Simulation summary

- wurtzite Si0.5Ge0.5: DFT-PBEsol volume 21.2 Å³/atom
- Ge5Sn in C2/m, No. 12, -1% (001) biaxial strain: GFN1-xTB (tight binding) volume 25.2 Å³/atom
- NbTi5 in Pmmm, No. 47: DFT-PBE volume 17.5 Å³/atom
- Co6EuGe6 in Cmcm, No. 63: PBE+U volume 13.8 Å³/atom
- MnS2 in Pa-3: DFT-PBEsol volume 13.4 Å³/atom
- ordered ZrSn0.5Ge0.5O4 in I-42m, No. 121: DFT (r2SCAN) volume 10.9 Å³/atom
- Na2ZnSiO4 in C2221: DFT-PBEsol volume 12.8 Å³/atom [measured: Na2ZnSiO4 (Pc): volume = 12.51 Å³/atom (diffraction)]
- AgGeN4Sc2 in P-6m2, No. 187: SevenNet-0 (machine-learned potential) volume 13.4 Å³/atom